[HSEsol+SOC] Ag2CoLa4 (space group C2/m), under 6 GPa: V/N = 23.6 A^3/atom
[PET-OMat-S (machine-learned potential)] Pd8Os (space group I4/mmm): V/N = 15.1 A^3/atom
[r²SCAN+D3(BJ)] SnTiHfS6 (space group R-3), uniaxial strain ε = +0.75% along [11-20]: V/N = 21.7 A^3/atom
[r²SCAN+D3(BJ)] C6H14N4O4S2 (space group P-1), under 1 GPa: V/N = 9.3 A^3/atom; vs measured: C6H14N4O4S2 (P-1) at ambient pressure: volume = 10.37 Å³/atom (100 K, diffraction)
[DFT-PBEsol] VHf2C2N (space group Imm2): V/N = 11.0 A^3/atom
[DFT-PBEsol] Pt4Fe2MoCu (space group P4/mmm): V/N = 13.8 A^3/atom
[BEEF-vdW] C17H15NO4 (space group P1), under 6 GPa: V/N = 8.0 A^3/atom; vs measured: C17H15NO4 (P1) at ambient pressure: volume = 10.02 Å³/atom (293 K, diffraction)
[PET-OMat-S (machine-learned potential)] SnCoMg (space group P4/nmm): V/N = 18.4 A^3/atom
[DFT-PBEsol] Al4Co5Ti (space group P4/mmm): V/N = 11.6 A^3/atom
[PBEsol+U] MgCeNi2P2 (space group P-3m1): V/N = 15.1 A^3/atom
[DFT-r2SCAN] PdGeS (space group Pca21), (010) biaxial strain, ε = +1.5%: V/N = 17.6 A^3/atom
[PET-OMat-S (machine-learned potential)] Cu3Sc3SeS5 (space group P31m): V/N = 18.8 A^3/atom
[SevenNet-l3i5 (machine-learned potential)] Ag3SO4F (space group P-43m): V/N = 14.6 A^3/atom
[PET-MAD-S 1.6 (machine-learned potential)] CrB-type NbB (space group Cmcm), +2% biaxial strain in the (010) plane: V/N = 11.8 A^3/atom; vs measured: unstrained NbB (Cmcm): volume = 11.39 Å³/atom (diffraction)
[DFT (LDA)] CCl3F3Si (space group C2/m), under 2 GPa: V/N = 16.6 A^3/atom; vs measured: CCl3F3Si (C2/m) at ambient pressure: volume = 21.24 Å³/atom (diffraction)
[DFT-r2SCAN] GaZn2LiS4 (space group I-42m): V/N = 19.7 A^3/atom
[DFT-r2SCAN] FeMnSi (space group Cm): V/N = 10.5 A^3/atom
[SevenNet-l3i5 (machine-learned potential)] ordered ScTe0.5Se0.5 (space group Cm): V/N = 23.3 A^3/atom
[r²SCAN+D3(BJ)] Y2H2FBr3 (space group P3m1): V/N = 19.2 A^3/atom
[r²SCAN+D3(BJ)] Sc2CI2 (space group R-3m), initial structure: C2/m: V/N = 23.2 A^3/atom
[DFT-PBEsol] GaHf6Si (space group P-6m2): V/N = 19.2 A^3/atom
[rVV10] Pt2TaSe3Te3 (space group Cm), under 8 GPa: V/N = 22.5 A^3/atom
[TM] Ga5CoU (space group P4/mmm), (001) biaxial strain, ε = +0.5%: V/N = 16.5 A^3/atom; vs measured: unstrained Ga5CoU (P4/mmm): volume = 17.21 Å³/atom (diffraction)
[DFT-r2SCAN] Al12PtNi (space group P-1): V/N = 15.1 A^3/atom
[DFT-PBEsol] Pd4NdLa2Mg4 (space group Immm): V/N = 22.0 A^3/atom
[MACE-MPA-0 (machine-learned potential)] PdHf4 (space group I4/mmm): V/N = 20.6 A^3/atom
[DFT-PBEsol] Cu2ScLaCa2Se6 (space group Pm): V/N = 23.3 A^3/atom
[DFT-PBEsol] Au3Co3Fe (space group Cm), uniaxial strain ε = -1.5% along [100]: V/N = 13.5 A^3/atom
[HSE06+D3] LaFI2 (space group P63/mmc): V/N = 31.9 A^3/atom
[LAK] SrPtSn3 (space group I4mm): V/N = 27.5 A^3/atom
[r²SCAN+D3(BJ)] tetragonal MoB, uniaxial strain ε = -4.5% along [001]: V/N = 10.0 A^3/atom; vs measured: unstrained MoB (I41/amd): volume = 10.23 Å³/atom (diffraction)
[PET-OMat-S (machine-learned potential)] OsU2C2 (space group I4/mmm), (001) biaxial strain, ε = +2.4%: V/N = 15.4 A^3/atom